Simulation summary

Sr2TaSnO6 [P4/mmm]
functional: LAK
calculated energy band gap: 0.0 eV

ordered MoS0.5Se1.5 [P3m1], -0.75% biaxial strain in the (0001) plane
functional: PBE+D3(BJ)
strain component in the direction normal to (0001): 0.289 %

lead monotelluride [P63/mmc]
functional: GGA-PBEsol
volume per atom: 41 Å3/atom
experimental value: PbTe (Fm-3m): volume = 33.73 Å³/atom (diffraction)

ordered AlP0.8As0.2 [R3m]
functional: SevenNet-l3i5+D3(BJ) (machine-learned potential)
remark: without LO-TO splitting
highest optical phonon frequency at Γ: 441 cm^-1